Formula & Space group & System & measured & Method & Remark & Result \\
\hline
Zn$_{2}$Ag$_{3}$Sc & P6$_{3}$/mmc & W$_{\mathrm{Sc}}$ defect, 1 of 6 replaced & - & HSE06 & - & substitution energy 3.93 eV \\
Sc6Te3SeS2 & C2/m & (010) surface, 11.6 Å film & - & HSE06 & - & work function 3.00 eV \\
LiSr3TaO6 & R-3c & neutral Li-on-Ta antisite, 44-atom cell & - & r2SCAN+rVV10 & - & net spin moment of the cell 4 μB; largest spin moment on one atom 0.600 μB \\
AlGaS$_{3}$ & R32 & neutral V$_{\mathrm{Ga}}$ defect, 40-site supercell, all Δμ = 0 relative to the elemental phases & - & r²SCAN & - & defect formation energy 5.07 eV \\
Al$_{2}$KCsTe$_{4}$ & C2 & - & - & PBEsol & - & transverse speed of sound in a polycrystal 1.159 km/s; elastic Debye temperature 115.0 K \\
AlNi$_{7}$ & Fm-3m & neutral B$_{\mathrm{i}}$ defect, calculated in a cell of 32 atoms & - & r2SCAN+rVV10 & - & density of states within about 0.4 eV of the Fermi level 0.875 states/eV per atom; spin polarisation near the Fermi level -58.34 %; largest spin moment on one atom 0.862 μB \\
WNbSSe$_{3}$ & Pmn2$_{1}$ & - & - & r2SCAN+D3(BJ) & - & density of states within about 0.4 eV of the Fermi level 0.390 states/eV per atom \\
GeSi$_{13}$C$_{2}$ & Cm & neutral V$_{\mathrm{Si}}$ defect (site 8 of 10), calculated in a cell of 32 atoms & - & SCAN & - & density of states within about 0.4 eV of the Fermi level 0.145 states/eV per atom \\
BiLaBa & I4/mmm & (100) facet, film 7.4 angstroms in thickness & - & r2SCAN+D4+SOC & - & density of states within about 0.2 eV of the Fermi level 1.075 states/eV per atom \\
lanthanum titanium trioxide & P-1 & - & - & rev-vdW-DF2 & doubtful: the average over energy may be far from the value at the Fermi level itself, and can even change the other way & density of states within about 0.4 eV of the Fermi level 0.298 states/eV per atom \\
Al$_{2}$PAs & Pca2$_{1}$ & (100) facet, film 10.2 angstroms in thickness & - & HSE06 & - & calculated band gap 2.00 eV \\
Ga$_{4}$Eu & I4/mmm & - & a = 4.396, c = 10.661 Å (BaAl4-type tetragonal, 300 K, powder XRD) & PBEsol & - & lattice constant a 4.332 Å; lattice constant c 10.44 Å \\
SnSr$_{2}$O$_{2}$S$_{2}$ & C2/m & (010) facet, film 9.5 angstroms in thickness & - & r2SCAN+D3(BJ) & - & surface energy 1.03 J/m2 \\
cobalt antimonate & P-31m & neutral V$_{\mathrm{Sb}}$ defect, 27-site supercell, all Δμ = 0 relative to the elemental phases & - & WC & not the ground state & defect formation energy 5.00 eV \\
SnGe$_{4}$Se$_{4}$Te & Cm & neutral V$_{\mathrm{Ge}}$ defect (site 4 of 4), calculated in a cell of 30 atoms & - & HSE06 & - & calculated widest gap near the Fermi level 0.260 eV; calculated gap between filled and empty levels 0.000 eV \\
PtMoHf$_{2}$ & Fm-3m & Zn$_{\mathrm{Pt}}$ defect, 1 of 8 replaced & - & optB86b-vdW & doubtful: it includes the strain energy of another functional's geometry & substitution energy 1.96 eV \\
Pt$_{8}$V & I4/mmm & Ti$_{\mathrm{Pt}}$ defect (next to 10 Pt and 2 V), 1 of 24 replaced & - & PBEsol & - & substitution energy -2.73 eV \\
Zr2Nb3TaGe4 & Pm & - & - & LDA & doubtful: it includes the strain energy of another functional's geometry & energy of mixing from Zr5TaGe4 and Nb5TaGe4 in the P4/m structure -9.351 meV/atom \\
Ag$_{7}$Pd$_{2}$ & P-31m & (10-10) facet, film 12.8 angstroms in thickness & - & HSE06 & doubtful & density of states within about 0.2 eV of the Fermi level 0.301 states/eV per atom \\
Ti2CrRh & P4/mmm & neutral Ti vacancy, 32-atom cell & - & r2SCAN+rVV10 & - & density of states within about 0.4 eV of the Fermi level 0.594 states/eV per atom; spin polarisation near the Fermi level -56.94 %; net spin moment of the cell 10.28 μB; largest spin moment on one atom 2.237 μB \\
Al$_{4}$PtCo$_{2}$Ru & - & (11-20) surface slab, parent-cubic {110} orientation, with a thickness of about 8 Å & - & PBEsol & - & work function 4.95 eV \\
Cd$_{2}$ZnBeSeTe$_{3}$ & Cm & - & - & PET-OMAD-S (machine-learned potential) & - & shear modulus (Hill average) 19.18 GPa; Young's modulus (Hill average) 50.78 GPa; highest zone-centre vibration of the computed cell 428.1 cm⁻¹; energy of mixing from BeZn3SeTe3 and BeCd3SeTe3 in the Cm structure 5.992 meV/atom; Poisson's ratio (Hill average) 0.324; longitudinal speed of sound in a polycrystal 3.605 km/s \\
chalcopyrite zinc tin arsenide & - & substitutional vanadium on the tin site, 1 of 8 replaced & undoped ZnSnAs2 (I-42d): band gap 0.7 eV (polycrystal, thermal gap from Arrhenius slope of high-temperature conductivity) & HSE06 & doubtful & calculated widest gap near the Fermi level 0.535 eV \\
WRuO$_{5}$ & Pmma & (100) facet, film 9.6 angstroms in thickness & - & HSE03 & doubtful: the k-mesh, or the interpolation on it, may be too coarse & work function 4.54 eV \\
ZnMg$_{7}$O$_{8}$ & Pmmm & P$_{\mathrm{O}}$ defect (site 1 of 4), 1 of 16 replaced & - & PBEsol+SOC & - & net spin moment of the cell 0.955 μB; largest spin moment on one atom 0.266 μB; largest orbital moment on one atom, in size 0.023 μB \\
Y$_{5}$P$_{4}$Sb & R-3m & C$_{\mathrm{P}}$ defect (site 1 of 2), 1 of 12 replaced & - & r²SCAN & - & substitution energy 3.61 eV \\
InSb$_{3}$Se$_{6}$ & P2$_{1}$/m & - & - & MACE-MPA-0 (machine-learned potential) & - & lowest optical phonon at the zone centre (negative if imaginary) 17.78 cm⁻¹ \\
InTi$_{3}$ & Fm-3m & (110) facet, film 9.3 angstroms in thickness & - & PBEsol+SOC & doubtful: the cells may differ in a second way, such as a distortion that only some of them made, so their differences needn't come from the stated change & surface energy 1.53 J/m2 \\
CrSbSe & P2$_{1}$3 & (001) facet, film 12.6 angstroms in thickness & - & PET-OMat-S (machine-learned potential) & - & surface energy 0.59 J/m2 \\
TiTl$_{2}$Cl$_{2}$Br$_{4}$ & C2/m & (001) facet, film 11.7 angstroms in thickness & - & HSE06 & - & calculated smallest direct gap 2.843 eV \\
NaIBr2 & P63/mmc & (11-20) surface, 4.6 Å film & - & r2SCAN+D3(BJ) & - & calculated smallest direct gap 2.163 eV \\
AlGa$_{6}$N$_{3}$P$_{4}$ & R3m & neutral Al$_{\mathrm{Ga}}$ defect (site 2 of 6), 42-site supercell, all Δμ = 0 relative to the elemental phases & - & PBEsol & doubtful: it includes the strain energy of another functional's geometry & defect formation energy -0.28 eV \\